First-principles data

- cubic Cs2F6FeNa (Fm-3m): LDA+U magnetic moment 0.5 μB per atom
- fcc Ni, (001)-oriented surface, 7.0 Å thin film: vdW-DF-cx magnetic moment 0.7 μB per atom
- tetragonal CrN2Ti (P4/mmm), (110)-oriented surface, 6.3 Å thin film: DFT (PBE) magnetic moment 0.7 μB per atom
- rhombohedral FeNi (R-3m), (11-20)-oriented surface, 8.8 Å thin film: DFT (PBE) magnetic moment 1.7 μB per atom
- monoclinic Br6FeNi2 (C2/m), 2D sheet, 1L nanosheet: rev-vdW-DF2 magnetic moment 0.9 μB per atom
- monoclinic CrF2 (P21/c), (010)-oriented surface, 4.6 Å thin film: PBE+U magnetic moment 1.3 μB per atom
- L12 MnPt3 (Pm-3m), (111)-oriented surface, 11.3 Å thin film: DFT (PBEsol) magnetic moment 1.1 μB per atom
- rhombohedral Co2CrFe3O8 (R-3m): DFT (PBE) (remark: not the ground state) magnetic moment 0.9 μB per atom; vs observed: CoFe1.5Cr0.5O4 (alloy, Fd-3m): saturation moment per atom = 0.416 μB (5 K, SQUID hysteresis loop to 5 T)
- hexagonal CoCu (P-6m2), (11-20)-oriented surface, 3.7 Å thin film: DFT (PBEsol) magnetic moment 0.9 μB per atom
- SiTi, (001) slab, approximately 10 Å thick, with Al on the outermost Si sites: DFT (PBEsol) magnetic moment 0.2 μB per atom
- Cr2Te3 (R-3): DFT (PBE) magnetic moment 1.2 μB per atom; vs observed: Cr2Te3 (P-31c): net moment = 0.8 μB/atom (from magnetisation measurements)
- β-Co, (111)-oriented surface, 6.0 Å thin film: PW91 magnetic moment 1.7 μB per atom
- cubic CoFe (Pm-3m), (110)-oriented surface, 3.9 Å thin film: revPBE magnetic moment 2.3 μB per atom
- monoclinic LiNiO2 (C2/m): DFT (PBEsol) magnetic moment 0.2 μB per atom
- cubic AlMnNiSi (F-43m), (110)-oriented surface, 4.0 Å thin film: DFT (r2SCAN) magnetic moment 0.8 μB per atom
- monoclinic CrNbSe4 (P2/m): rev-vdW-DF2 magnetic moment 0.4 μB per atom